Calculated properties

GaAl2N2P (P2_1)
functional: DFT (r2SCAN)
volume: 13.3 Å³ per atom

ordered Ta4Al0.5Ga0.5Ge (P422)
functional: HISS+SOC
density of states within about 0.4 eV of the Fermi level: 0.382 states/eV per atom

Na2CaHfTe4 (P2/m)
functional: DFT (LDA)
remark: without LO-TO splitting
top optical phonon: 216 cm⁻¹

Sr2Ga3Ge (Pmm2)
functional: AM05
energy of formation: -0.54 eV per atom

Ti2InSi (P4/mmm)
functional: WC
volume: 16.5 Å³ per atom

Na2TeCl4I2 (I4/m)
functional: DFT (PBEsol)
remark: doubtful
hole mass (harmonic mean over directions): 0.121 m_e

TlIn3H4S4 (P1)
functional: r2SCAN+D3(BJ)
volume: 22.6 Å³ per atom

CsRbCdCa2O4 (Cm)
functional: r2SCAN+D4
mean electron mass: 0.38 electron masses

Hf3Mo2Pd (P4/mmm)
functional: DFT (PBEsol)
energy of formation: -0.29 eV per atom

Hf2PtS5Se (P3m1), uniaxial [1-100] strain of +1%
functional: HSE06+D3(BJ)
calculated smallest direct gap: 1.912 eV
energy relative to the unstrained cell: 1.009 meV/atom
uniaxial stress, positive in tension: 1.601 GPa

Rh3PtGa2 (P2/m), +3% biaxial strain in (001), no Poisson relaxation
functional: DFT (PBEsol)
lowest optical phonon at the zone centre (negative if imaginary): 57.99 cm⁻¹

MoP2 (molybdenum diphosphide) (C2/m), pressure: 6 GPa
functional: DFT (r2SCAN)
lowest optical phonon at the zone centre (negative if imaginary): 191.7 cm⁻¹

MgCd3Zn2S6 (P3m1)
functional: PET-MAD-S 1.6 (machine-learned potential)
volume: 22.9 Å³ per atom

Mg2EuAs2 (P-3m1), biaxially strained by -1% in the (0001) plane
functional: DFT (PBEsol)
lattice constant a: 4.318 Å
lattice constant c: 7.145 Å
density: 5.043 g/cm³
mean distance to the nearest neighbour: 2.717 Å
shortest distance from As to its first shell of neighbours: 2.629 Å
longest distance from As to its first shell of neighbours: 2.732 Å
measured: unstrained Mg2EuAs2 (P-3m1): a = 4.393, c = 7.321 Å (X-ray diffraction)

InGa2NAs2 (Cm)
functional: PET-OMat-S (machine-learned potential)
bulk modulus: 71 GPa

In2NSb (P3m1)
functional: hybrid DFT (HSE06)
calculated band gap: 0.00 eV

Cu4S3O (I-42m), pressure: 7.5 GPa
functional: PBEsol+DMFT
calculated band gap: 0.00 eV

SrLa2ZnO5 (I4/mcm)
functional: r2SCAN+D3(BJ)-ATM
mean electron mass: 0.89 electron masses

InScAlN3 (C2/m)
functional: hybrid DFT (HSE06)
energy of formation: -0.93 eV per atom

CaFe2Al3 (P4/mmm), +3.38% shear strain between [110] and [001]
functional: hybrid DFT (HSE06)
calculated band gap: 0.00 eV

Sn5Pb3Si2 (Cm), in the unit cell of Sn5Ge3Si2
functional: DFT (LDA)
density of states within about 0.2 eV of the Fermi level: 0.042 states/eV per atom

GaGeIO6 (P312)
functional: HLE17
hole mass (harmonic mean over directions): 0.650 m_e

CoNiCu4 (P2/m)
functional: HISS
remark: doubtful: the cell isn't fully relaxed
density of states within about 0.4 eV of the Fermi level: 0.239 states/eV per atom
spin polarisation near the Fermi level: -8.19 %
largest spin moment on one atom: 1.974 μB
energy of mixing from NiCu2 and CoCu2 in the P-3m1 structure: -117.6 meV/atom

LaAlSe2 (P21), on the lattice of LaGaSe2
functional: DFT (PBEsol)
lowest optical phonon at the zone centre (negative if imaginary): 62.24 cm⁻¹